Calculated properties

With r²SCAN, we obtain for CaFe2O4 [Pnma] a crystal density of 4.84 g/cc, a decomposition energy (negative if stable) of 19 meV per atom and a cohesion energy of 5.39 eV atom⁻¹. Experimentally, it has a density of 4.68 g/cm³.
Calculations on TiRhCu₂ [I4/mmm, tetragonal] with r²SCAN yield a formation energy per atom of -0.4 eV atom⁻¹.
Calculations on Mn₁₅Ni₁₆Bi [Fm3̄m, cubic] with r²SCAN yield a crystal density of 8.01 g/cc, a decomposition energy (negative if stable) of 56 meV per atom, a cohesion energy of 4.13 eV atom⁻¹ and a density of states at the Fermi level of 0.69 per eV per atom.
Calculations on gallium sesquisulfide (Ga₂S₃) [P3̄m1, trigonal] with HSE yield a calculated smallest valence-to-conduction band separation at the same k-point of 1.51 eV. Experiment gives Ga2S3 (monoclinic, Cc) a band gap of 3.05 eV (single crystal, 300 K, thermoreflectance).